Sr2LaNi (P-3m1) / DFT (r2SCAN) / largest atomic magnetic moment 0.10 Bohr magnetons / saturation magnetic polarisation Js 0.05 T
YRh2Pb (Fm-3m) / DFT (r2SCAN) / largest atomic magnetic moment 0.41 Bohr magnetons / saturation magnetic polarisation Js 0.13 T / spin polarization ratio at the Fermi energy (absolute value) 26 % / ferromagnetic stabilization energy relative to the lowest competing magnetic order 16 meV per magnetic atom
LaFeAsO (P4/nmm) / DFT (r2SCAN) / largest atomic magnetic moment 2.91 Bohr magnetons / saturation magnetic polarisation Js 0.00 T / ferromagnetic stabilization energy relative to the lowest competing magnetic order -332 meV per magnetic atom [experiment: ordered moment = 0.63 μB (for Fe, neutron scattering)]
Ga1 Mn2 V1 (Fm-3m) / DFT (r2SCAN) / largest atomic magnetic moment 3.38 Bohr magnetons / saturation magnetic polarisation Js 0.93 T / spin polarization ratio at the Fermi energy (absolute value) 5 % [experiment: ordered moment = -1.28 μB (for Mn, 295 K, neutron diffraction at room temperature), net moment = 0.47 μB/atom (at 5 K, on a polycrystal)]